Mg2HgSeTe2 (I-4m2), on the lattice of Cd2HgSeTe2 by PBEsol -> wavenumber of the lowest-lying optical phonon at the Brillouin zone centre (negative if imaginary) 30.55 1/cm
Nb2Se5 (Pbam) by HSE06 -> calculated E_gap 0.49 eV
FeBi (Cmcm) by PBE (remark: not the ground state) -> magnetization M 0.00 μB per atom
Nb by PBE -> mean atomic volume 18.1 Å³/atom; vs lab value: volume 18.07 Å³/atom (diffraction)
ScGe2SbTe5 (P3m1), +4.5% shear strain between [1-100] and [0001] by rVV10 -> average nearest-neighbor distance 2.936 Å, distance from antimony to the closest atom in its first coordination shell 2.976 Å, first-shell Sb bond distance (max.) 3.336 Å
MgZn2O3 (I-4m2), -1.2% biaxial strain in the (001) plane by HSE06 -> calculated smallest valence-to-conduction band gap at the same k-point 3.170 eV; vs lab value: MgZn2O3 (alloy, P63mc): band gap 3.99 eV (film, optical transmission)
CaYPS (P4/mmm), -1.6% biaxial strain in the (100) plane by PBEsol -> density of electronic states g(E) within roughly 0.2 eV on either side of the Fermi level 0.037 states/eV per atom, strain energy 5.980 meV/atom, half-trace of the in-plane stress tensor (compression negative) -2.603 GPa
Li4SrN2 (I41/amd), -1.5% biaxial strain in the (001) plane by PBEsol+D3(BJ) -> electron band mass 0.27 m0
ZnSiO3 (C2/m) by HSE06@PBE -> calculated E_gap 4.50 eV
FeNiO2 (C2/m), -1% uniaxial strain along [010] by SevenNet-l3i5 (machine-learned potential) (remark: doubtful: it relaxed to a cell whose proportions differ from the given one's by over 8%) -> mean atomic volume 10.1 Å³/atom
ordered Mg2Si0.5Ge0.5 (P4/mmm) by r²SCAN -> formation energy per atom -0.27 eV atom⁻¹
CrC2 (P6/mmm), on the lattice of CrB2 by SCAN -> calculated E_gap 0.00 eV